DFT results

According to LDA (VWN), B20 NiSi in P213 has a calculated energy band gap of 0.00 eV. Experiment gives NiSi (Pnma) a band gap of 0 eV (a metal, no gap).